First-principles data

CaPd₂Cu [I4/mmm, no. 139] was studied in DFT-r2SCAN, where its cell volume per atom equals 16.5 Å³ per atom.
CsSmSiS₄ [P2₁2₁2₁, no. 19] was studied in r2SCAN+rVV10, where its cell volume per atom equals 26.9 Å³ per atom. In experiments on CsSmSiS4 (P212121), the volume is 27.34 Å³/atom (diffraction).
Within DFT-r2SCAN, TiNi3-type ThPd3 [P63/mmc] is found to have a cell volume per atom of 18.5 Å³ per atom.
Within HSEsol, Al32Si16Te15S [P-4] is found to have a cell volume per atom of 25.6 Å³ per atom.
V₅Mo₄Al [P4/mmm, no. 123] was studied in r2SCAN+rVV10, where its cell volume per atom equals 14.3 Å³ per atom.
SrGa2As2 [P2/m] was studied in r2SCAN+rVV10, where its cell volume per atom equals 24.1 Å³ per atom.
Within DFT-r2SCAN, Fe₂Co₂Al [I4/mmm, no. 139] is found to have a cell volume per atom of 11.4 Å³ per atom.
Within DFT-r2SCAN, TiMn3 [Cm] is found to have a cell volume per atom of 14.1 Å³ per atom.